Computed values

crystal & symmetry & case & method & result & expt. \\
\hline
PbSn3O4 & Pmm2, orthorhombic & - & PBE+D3(BJ) & atomic volume 18.1 Å3/atom & - \\
MgY2Sb2 & P4/mbm, tetragonal & - & PET-MAD-S 1.6 (machine-learned potential) & Voigt–Reuss–Hill shear modulus 35.84 GPa; E_Hill 87.77 GPa; second-order elastic constant C11 79.32 GPa; second-order elastic constant C12 31.37 GPa; second-order elastic constant C13 39.00 GPa; second-order elastic constant C33 108.7 GPa & - \\
GeSiO4 & Pmn21 & (100) surface, 7.0 Å film & HSE06@PBE & E_vac − E_CBM 5.52 eV & - \\
Al4As3Sb & Pmm2, orthorhombic & - & DFT (r2SCAN) & unit-cell parameter a 4.104 Å; b lattice parameter 8.218 Å; cell length c 5.791 Å & - \\
WMo & Cmmm & - & PET-OMAD-S (machine-learned potential) & atomic volume 15.5 Å3/atom & - \\
hexagonal caesium cadmium bromide & - & - & TPSS & theoretical E_gap 3.19 eV & optical gap 4.1 eV (experimental value quoted from earlier work) \\
Sc2TiSiO7 & Cm, monoclinic & v_O^0 (site 3 of 5), 33-atom cell & DFT (PBE) & theoretical largest energy gap near the Fermi level 2.217 eV; theoretical HOMO-LUMO energy gap ΔEHL 2.217 eV & - \\
Mo4S3Se4Te & Pm, monoclinic & P_Se (site 4 of 4), 1 in 8 & SevenNet-0+D3(BJ) (machine-learned potential) & substitution energy 0.62 eV & - \\
PbSi2C3 (100) & Imm2, orthorhombic & 8.2 Å film & PW91 & theoretical E_gap 0.00 eV & - \\
KFe2As2 & I4/mmm, tetragonal & - & DFT (PBEsol) & density of states within about 0.2 eV of the Fermi energy 0.834 states/eV per atom; spin polarisation near the Fermi level -64.72 %; maximum spin magnetic moment on a single atom 0.814 μ_B & - \\
Hf2N2Se & P-3m1 & - & hybrid DFT (HSE06) & theoretical minimum direct band gap 2.818 eV & - \\
zirconium(IV) selenide (ZrSe2) & P21/c, monoclinic & (100) surface, 6.4 Å film & hybrid DFT (HSE06) & theoretical minimum direct band gap 0.594 eV & bulk ZrSe2 (P-3m1): smallest direct gap 1.61 eV \\
SnSSe & P3m1, trigonal & two-dimensional (2D) nanosheet, 2 layers & DFT (r2SCAN) & E_vac − E_VBM 6.29 eV & - \\
Mg2ZnSi2 (001) & P2/c, monoclinic & 13.3 Å film & DFT (PBEsol) & surface energy σ 0.83 J m⁻² & - \\
LaRu3SiSb (11-20) & P-6m2, hexagonal & 5.7 Å film & DFT (PBE) & E_vac − EF 3.98 eV & - \\
hexagonal titanium diboride (11-20) & - & 6.0 Å film & DFT (PBEsol) & theoretical E_gap 0.00 eV & bulk TiB2 (P6/mmm): band gap 0 eV (a metal, no gap) \\